At the DFT (PBE) level, tetragonal CaO6SrZr2 (I-42m, No. 121) shows a ΔEf of -3.27 eV per atom.
At the MACE-MPA-0 (machine-learned potential) level, orthorhombic Cu3Pd3Sn2 (Pmm2, No. 25) shows a ΔEf of -0.27 eV per atom.
At the DFT (PBE) level, rhombohedral Al2LaO6Sc (R32, No. 155) shows a ΔEf of -3.20 eV per atom.
According to PET-OMAD-S (machine-learned potential), monoclinic CNTaW (Cm, No. 8) has a ΔEf of -0.70 eV per atom.
At the PET-MAD-S 1.6 (machine-learned potential) level, Ga2Sb3P3As2 (Imm2) shows a ΔEf of -0.05 eV per atom.
According to DFT (PBEsol), orthorhombic Co3Ni3Sn2 (Pmm2, No. 25) has a ΔEf of -0.05 eV per atom.
According to DFT (PBEsol), tetragonal FKN2W (P4/mmm, No. 123) has a ΔEf of -0.91 eV per atom.
According to r²SCAN+rVV10, hexagonal InNiSn2 (P-6m2, No. 187) (remark: doubtful: it includes the strain energy of another functional's geometry) has a ΔEf of -0.05 eV per atom.
At the DFT (PBE) level, D022 Al3V shows a ΔEf of -0.29 eV per atom. Measurements on Al3V (I4/mmm) find a formation enthalpy of -111 kJ/mol (at 298 K, by calorimetry).
At the DFT (LDA) level, trigonal BiGa2InN2 (P3m1, No. 156) shows a ΔEf of -0.16 eV per atom.
According to DFT (PBE), hexagonal CaGa9Ni2 (P6/mmm, No. 191) has a ΔEf of -0.27 eV per atom.
At the rev-vdW-DF2 level, Sn3CdSe4 (C2/m) shows a ΔEf of -0.43 eV per atom.
At the optB86b-vdW level, hexagonal B4CrW (P-6m2, No. 187) (remark: doubtful: it includes the strain energy of another functional's geometry) shows a ΔEf of -0.36 eV per atom.
At the SevenNet-l3i5 (machine-learned potential) level, cubic AsCaO3 (Fm-3m, No. 225) shows a ΔEf of -1.81 eV per atom.
At the DFT (r2SCAN) level, rhombohedral InP3 (R-3m, No. 166) shows a ΔEf of -0.14 eV per atom.
At the rVV10 level, WSnTe4 (P3m1) shows a ΔEf of 0.16 eV per atom.